{"formula": "titanium oxide Ti4O7", "sg": "P1, No. 1", "xc": "r²SCAN+U", "incompressibility [GPa]": 187}
{"formula": "lithium silver phosphide Li2AgP", "sg": "P63/mmc, No. 194", "case": "(0001)-oriented surface", "xc": "r2SCAN", "surface energy [J/m^2]": 0.5}
{"formula": "niobium vanadium oxide NbV3O8", "sg": "Cmmm, No. 65", "case": "transition: Curie", "xc": "HSE06 fit to orders", "Curie temperature TC in the mean-field approximation (energy-mapping method, HSE06) [K]": 87, "Weiss temperature θ from exchange constants fitted to HSE06 spin-configuration energies [K]": 68}
{"formula": "palladium aluminum germanide Pd4Al3Ge", "sg": "R3, No. 146", "xc": "r2SCAN", "mean atomic volume [Å^3/atom]": 15}
{"formula": "Ca2NBr", "sg": "R-3m, No. 166", "xc": "r²SCAN+rVV10", "magnetic moment per atom [μB per atom]": 0.0}
{"formula": "V(BF4)2", "sg": "C2/m, No. 12", "xc": "r²SCAN+U+rVV10", "mean atomic volume [Å^3/atom]": 11}
{"formula": "GaTiTaO6", "sg": "P42nm", "xc": "r2SCAN", "mean atomic volume [Å^3/atom]": 11}
{"formula": "manganese titanium oxide MnTi2O5", "sg": "Cmcm, No. 63", "xc": "HSE06", "mean atomic volume [Å^3/atom]": 12}
{"formula": "strontium zinc silicide Sr2Zn3Si", "sg": "Imm2, No. 44", "xc": "r2SCAN", "mean atomic volume [Å^3/atom]": 24}
{"formula": "intermetallic Zr4Ir (3 1 0)", "sg": "I4/m, No. 87", "xc": "r2SCAN", "vacuum work function [eV]": 4.1}
{"formula": "La4Ti3O12", "sg": "R-3", "experimental value": "volume = 12.33 Å³/atom (diffraction)", "xc": "HSE06", "mean atomic volume [Å^3/atom]": 12}
{"formula": "SrPr2Si2S8", "sg": "Cc, No. 9", "xc": "HSE06", "remark": "4f levels left out", "calculated Eg (direct) [eV]": 3.73, "calculated band gap in the presence of spin-orbit coupling [eV]": 3.69}
{"formula": "beta-Si3N4", "experimental value": "density = 3.1 g/cm³ (β, ceramic, hot-pressed); Si3N4 (α, P31c): cohesive energy = 3993.2 kJ/mol", "xc": "r2SCAN", "ρ [g/cm^3]": 3.20, "cohesion energy [eV atom⁻¹]": 6.02}
{"formula": "ordered In0.5Al0.5Sb", "sg": "P-4m2, No. 115", "xc": "DD-r²SCANH with spin-orbit coupling", "calculated energy band gap [eV]": 1.1}
{"formula": "intermetallic CaGa", "sg": "Cmcm, No. 63", "xc": "r2SCAN", "ρ [g/cm^3]": 3.54, "cohesion energy [eV atom⁻¹]": 3.00, "DOS at EF [per eV per atom]": 0.444}
{"formula": "tungsten manganese boride W3Mn3B4", "sg": "Amm2, No. 38", "xc": "r2SCAN", "elastic shear modulus [GPa]": 196, "E [GPa]": 474}
{"formula": "strontium palladium antimonide SrPd2Sb2", "sg": "P4/nmm, No. 129", "case": "(1 0 0)-oriented surface", "xc": "r2SCAN", "vacuum work function [eV]": 4.1}
{"formula": "zirconium aluminum germanide ZrAl2Ge", "sg": "I4/mmm, No. 139", "xc": "r2SCAN", "incompressibility [GPa]": 114}
{"formula": "V3Si2O8", "sg": "Cmce", "xc": "r2SCAN", "heat of formation [eV atom⁻¹]": -2.8}
{"formula": "pyrochlore Gd2Mo2O7", "xc": "r2SCAN", "elastic shear modulus [GPa]": 86, "E [GPa]": 225}
{"formula": "strontium aluminum nitride Sr3Al3N5", "sg": "P-1, No. 2", "xc": "diffusion Monte Carlo on cohesion (with LDA's fixed nodes)", "cohesive energy E_coh from diffusion quantum Monte Carlo [eV atom⁻¹]": 4.88}
{"formula": "magnesium vanadium oxide Mg4VO5", "sg": "C2/m, No. 12", "xc": "r²SCAN+U", "mean atomic volume [Å^3/atom]": 9}
{"formula": "indium aluminum nitride InAl2N3", "sg": "Cmc21, No. 36", "xc": "HSE06", "calculated energy band gap [eV]": 3.0}
{"formula": "Pb2TiO(SeO3)2ClF (0 0 1)", "sg": "P21, No. 4", "xc": "r²SCAN+rVV10", "surface energy [J/m^2]": 0.4}
{"formula": "iron iridium oxide FeIrO4", "sg": "I41md, No. 109", "xc": "r²SCAN+U", "incompressibility [GPa]": 225}
{"formula": "LiSbSe2", "sg": "I41/amd", "xc": "r2SCAN", "magnetic moment per atom [μB per atom]": 0.0}
{"formula": "2H-BaCoO3", "sg": "P63/mmc", "xc": "r2SCAN", "heat of formation [eV atom⁻¹]": -2.1}
{"formula": "intermetallic CeMgGa", "sg": "P-62m, No. 189", "xc": "r2SCAN", "heat of formation [eV atom⁻¹]": -0.5}
{"formula": "sodium lanthanum niobium oxide NaLaNb2O7", "sg": "I-4m2, No. 119", "xc": "r2SCAN", "ρ [g/cm^3]": 4.73, "E_compound − E_competing phases [meV/atom]": 53, "cohesion energy [eV atom⁻¹]": 6.49}
{"formula": "intermetallic NbNi (1 1 1)", "sg": "Cmcm, No. 63", "case": "spin polarization neglected", "xc": "r2SCAN", "surface energy [J/m^2]": 1.9}
{"formula": "magnesium nitride Mg3N2", "sg": "Pn-3m, No. 224", "experimental value": "Mg3N2 (Ia-3): formation enthalpy = -0.956 eV/atom (298 K)", "xc": "r2SCAN", "heat of formation [eV atom⁻¹]": -0.5}
{"formula": "praseodymium manganese silicide PrMn2Si2", "sg": "I4/mmm, No. 139", "case": "(1 0 4)-oriented surface", "xc": "r2SCAN", "surface energy [J/m^2]": 1.4}